Calculated properties

The point defect P_N in CaHfN₂ (R-3m) (1 of 14 replaced) was studied in OFR2, where its calculated largest energy gap near the Fermi level equals 0.448 eV and its calculated E_LUMO − E_HOMO equals 0.448 eV. In experiments on Zr3N4 (I-43d), the band gap is 1.6 eV (cubic Th3P4 type, direct; spectroscopy combined with theory, soft X-ray spectroscopy). c-Zr3N4 (I-43d) was studied in DFT-LDA, where its calculated largest energy gap near the Fermi level equals 0.622 eV and its calculated E_LUMO − E_HOMO equals 0.622 eV. In the lab, MnP4 (monoclinic 8-layer (8L), C2/c) shows a band gap of 0.28 eV (single crystal, thermal gap, twice the resistivity activation energy, resistivity vs temperature). Within HSE06 hybrid DFT, manganese tetraphosphide (Cc) is found to have a calculated largest energy gap near the Fermi level of 1.730 eV and a calculated E_LUMO − E_HOMO of 1.730 eV. Within PBE0, the point defect Ge_In in indium orthovanadate-V (1 of 4 replaced) is found to have a calculated largest energy gap near the Fermi level of 3.485 eV, a calculated E_LUMO − E_HOMO of 3.485 eV, a total spin magnetic moment of the cell of 1 μ_B and a max. atomic spin moment m_s of 0.833 μ_B. Measurements on undoped BeO (P63mc) find a band gap of 10.59 eV (ground-state structure, not zinc-blende; at Γ). Within HSE06 hybrid DFT, the point defect Se_O in beta-beryllium monoxide (1 of 16 replaced) is found to have a calculated largest energy gap near the Fermi level of 6.611 eV and a calculated E_LUMO − E_HOMO of 6.611 eV. Within r2SCAN0, Hg5SSeTe3 (Cm) is found to have a calculated largest energy gap near the Fermi level of 0.594 eV and a calculated E_LUMO − E_HOMO of 0.594 eV. HfSn₃SSe₇ (P3m1) was studied in r2SCANh, where its calculated largest energy gap near the Fermi level equals 1.323 eV and its calculated E_LUMO − E_HOMO equals 1.323 eV. Within HISS, the point defect S_O in SrB₂MnO₆ (R-3) (1 of 24 replaced) is found to have a calculated largest energy gap near the Fermi level of 3.114 eV, a calculated E_LUMO − E_HOMO of 3.114 eV, a total spin magnetic moment of the cell of 12 μ_B and a max. atomic spin moment m_s of 2.890 μ_B. Measurements on undoped SiO2 (amorphous, fused silica) find a band gap of 8.9 eV. Within HSE06 hybrid DFT, the point defect P_Si (site 1 of 3) in silicon(IV) oxide (C2/m) (1 of 12 replaced) is found to have a calculated largest energy gap near the Fermi level of 4.173 eV, a calculated E_LUMO − E_HOMO of 2.669 eV, a total spin magnetic moment of the cell of 1 μ_B and a max. atomic spin moment m_s of 0.126 μ_B. The point defect Mn_Zn in kesterite copper zinc tin sulphide (1 of 4 replaced) was studied in DD-RSH-CAM, where its calculated largest energy gap near the Fermi level equals 1.615 eV, its calculated E_LUMO − E_HOMO equals 1.615 eV, its total spin magnetic moment of the cell equals 5 μ_B and its max. atomic spin moment m_s equals 4.531 μ_B. Within DSH, Mg₂Mo₃O₈ (P6₃mc) is found to have a calculated largest energy gap near the Fermi level of 2.277 eV and a calculated E_LUMO − E_HOMO of 2.277 eV. Within HSE12, Pd substituting for Sc in thortveitite (Sc2Si2O7) (C2/m) (1 in 8) (remark: doubtful) is found to have a calculated largest energy gap near the Fermi level of 2.965 eV. Within r2SCAN meta-GGA, MgYGaS₄ (Imma) is found to have a calculated largest energy gap near the Fermi level of 0.844 eV and a calculated E_LUMO − E_HOMO of 0.844 eV. Within PBE0, Ga₂Al₄P₃As₃ (Pmm2) is found to have a calculated largest energy gap near the Fermi level of 2.604 eV and a calculated E_LUMO − E_HOMO of 2.604 eV. Measurements on undoped MgMoO4 (C2/m) find a band gap of 4.97 eV (single crystal, optical absorption edge). Within HSE06 hybrid DFT, the point defect Cu_Mo (site 1 of 2) in beta-magnesium molybdate (1 of 4 replaced) (remark: doubtful) is found to have a calculated largest energy gap near the Fermi level of 1.629 eV. A neutral Cd-on-S antisite in CdHg2STe2 (C2) (24-atom cell) was studied in HSE06 hybrid DFT, where its calculated largest energy gap near the Fermi level equals 0.961 eV and its calculated E_LUMO − E_HOMO equals 0.961 eV.